We ran Tersoff (force field) on Si5C3 (Cm) (-0.8% biaxial strain in the (001) plane) and found that its E_strained − E_unstrained is 1.504 meV atom⁻¹ and its average of the two in-plane principal stresses (tension taken as positive) is -2.360 GPa.
When CaCNi3 (Pm-3m) is calculated with WC, the magnetic moment is 0.00 Bohr magnetons per atom.
We ran BLYP on WMoNi5Ir (Amm2) (remark: doubtful: it includes the strain energy of another functional's geometry) and found that its ΔHf is -0.08 eV per atom.
We ran GGA-PBEsol on eta carbide (Fe2C) (ferromagnetic order) and found that its a-axis length is 4.246 Å, its b is 4.609 Å, its c-axis length is 2.792 Å, its mass per unit volume is 7.518 g/cm^3 and its average distance from each atom to its closest neighbor is 1.896 Å. Experimentally, Fe2C (Pnnm) has a = 4.318 Å (nanostructure, quoted experiment, on the paper's own axes). Experimentally, Fe2C (phase not stated) has a density of 7.16 g/cm³ (X-ray density).
We ran GGA-PBE on Co1 Pt1 Si2 (P21) and found that its ΔHf is -0.43 eV per atom.
We ran GGA-PBEsol on C1 Nb1 W1 (P3m1) and found that its ΔHf is -0.36 eV per atom.
When beta-silicon carbide (uniaxial strain ε = +3% along [110]) is calculated with LDA (VWN), the calculated energy band gap is 1.02 eV. In the lab, unstrained SiC (β, sphalerite, F-43m) shows a band gap of 2.3 eV (298 K).
When ordered Hf1.5Ti1.5C2 (P3m1) is calculated with MACE-MPA-0 (machine-learned potential), the ΔHf is -0.72 eV per atom.
When C5 W6 (C2/m) is calculated with GGA-PBE, the average nearest-neighbor distance at the 5-coordinate W site is 2.199 Å.
We ran r²SCAN on Co3 Li4 O8 Ta1 (R-3m) and found that its maximum local spin moment is 2.793 μ_B.
We ran PBEsol+D3(BJ) on Li8 O1 S3 (Pm-3m) (+2.25% (001) biaxial strain, out-of-plane dimension fixed) and found that its calculated energy band gap is 2.92 eV.
We ran GGA-PBE on a freestanding sheet of Br6 Cu2 Mn1 (isotropic in-plane strain of +3%) and found that its VBM depth below vacuum is 6.13 eV.
When ScAlAs2 (P4/mmm) is calculated with r2SCAN+rVV10 (remark: doubtful), the density of states N(E) averaged over approximately EF ± 0.2 eV is 0.172 states/eV per atom.
We ran PET-MAD-S 1.6+D3(BJ) (machine-learned potential) on Ga2 N1 P1 (P3m1) and found that its ΔHf is -0.36 eV per atom.
When Cd2 F10 Fe1 Mn1 (P21/c) is calculated with PBE+U, the a-axis length is 7.891 Å, the b is 6.469 Å, the c-axis length is 9.046 Å and the conventional unit-cell parameter β is 115.7 deg.
We ran SevenNet-l3i5 (machine-learned potential) on Mo2 Ni3 P1 (P63/mmc) ((10-10) plane strained biaxially by -0.75%) and found that its E_strained − E_unstrained is 1.866 meV atom⁻¹ and its average of the two in-plane principal stresses (tension taken as positive) is -3.302 GPa.
We ran PET-OMat-S (machine-learned potential) on ordered Ga0.6Al0.4As (R3m) and found that its ΔHf is -0.39 eV per atom.
When InAlPSb (P3m1) is calculated with PET-MAD-S 1.6 (machine-learned potential) (remark: without LO-TO splitting), the highest-frequency Γ mode without LO–TO splitting is 401 cm^-1.
We ran GGA-PBE on a freestanding sheet of As1 In1 S1 Te2 (fixed InSbSTe2 cell) (remark: doubtful) and found that its VBM depth below vacuum is 6.14 eV.
We ran GGA-PBE on Pb6W2O10Br3Cl (Amm2) (+2% uniaxial strain along [001]) (remark: doubtful) and found that its average electron effective mass is 1.64 m₀.
When LuNbO4 (P-4m2) is calculated with r²SCAN, the calculated minimum vertical band gap is 2.321 eV.
When Pt2PdNiSi4 (Pm) is calculated with r²SCAN, the density of states N(E) averaged over approximately EF ± 0.2 eV is 0.257 states/eV per atom.
When Sn3Ge3N8 (R3) is calculated with GGA-PBEsol, the calculated minimum vertical band gap is 0.653 eV.
We ran LDA on a freestanding sheet of S1 Se1 Zr1 (remark: without LO-TO splitting) and found that its highest-frequency Γ mode without LO–TO splitting is 324 cm^-1.
We ran GGA-PBEsol on BiAlO3 (I4/mcm) and found that its average electron effective mass is 0.21 m₀.
We ran GGA-PBE on NaPt3B (P6/mmm) and found that its density of states N(E) averaged over approximately EF ± 0.2 eV is 0.306 states/eV per atom.
We ran GGA-PBEsol on Bi4 Ca2 Hf1 Mn1 (P-4m2) ((001) plane strained biaxially by -0.75%) and found that its density of states N(E) averaged over approximately EF ± 0.2 eV is 0.501 states/eV per atom, its spin polarization near EF is -58.05 %, its maximum local spin moment is 3.354 μ_B, its E_strained − E_unstrained is 0.966 meV atom⁻¹ and its average of the two in-plane principal stresses (tension taken as positive) is -0.754 GPa.
When MgAg2Al (Fm-3m) is calculated with GGA-PBE, the bulk modulus is 81 GPa.
When germanium monosulfide (P63/mmc) is calculated with rev-vdW-DF2, the density of states N(E) averaged over approximately EF ± 0.2 eV is 0.127 states/eV per atom and the ΔE relative to Cmcm is 97.48 meV atom⁻¹.
We ran CHGNet 0.3.0 (machine-learned potential) on L10 NiFe (P4/mmm) (uniaxial strain ε = +1.5% along [001]) and found that its lowest optical phonon frequency at Γ (imaginary shown as negative) is 132.2 cm^-1.
When ordered Cd0.5Zn0.5S (P-4m2) is calculated with PET-OMAD-S (machine-learned potential), the ΔE relative to R3m is -14.97 meV atom⁻¹.
When Bi1 Ca2 O6 Ta1 (Pmm2) is calculated with rev-vdW-DF2, the average electron effective mass is 2.32 m₀.